DFT results

When Cu2HgSiTe2Se2 (C2) is calculated with r2SCAN+rVV10, the volume is 24.8 Å³/atom. When Ge2S3 (Pnma) is calculated with r2SCAN+rVV10, the volume is 20.7 Å³/atom. When HfZrCu2Ga2 (Pmc2_1) is calculated with DFT-r2SCAN, the volume is 16.1 Å³/atom. We ran DFT-HSE06 on Bi3InTa4O16 (P2) and found that its volume is 13.5 Å³/atom. When CuIn2PSe2 (I-4m2) is calculated with DFT-HSE06, the volume is 25.2 Å³/atom. We ran DFT-HSE06 on SnAsN3 (P2_1) and found that its volume is 15.2 Å³/atom. We ran DFT-r2SCAN on Rh8Zn5B4 (Cmmm) and found that its volume is 11.9 Å³/atom. We ran DFT-r2SCAN on Zr3RuO (Cmcm) and found that its volume is 16.8 Å³/atom. We ran r2SCAN+rVV10 on TlBi2Te (P4/mmm) and found that its volume is 33.0 Å³/atom. When LiThAu (P4/nmm) is calculated with DFT-r2SCAN, the volume is 22.8 Å³/atom. When CuInSiSe4 (I-4) is calculated with r2SCAN+rVV10, the volume is 24.6 Å³/atom. We ran DFT-HSE06 on Sr2In2O5 (Pbcm) and found that its volume is 15.5 Å³/atom. In experiments on Sr2In2O5 (Ima2), the volume is 15.46 Å³/atom (diffraction).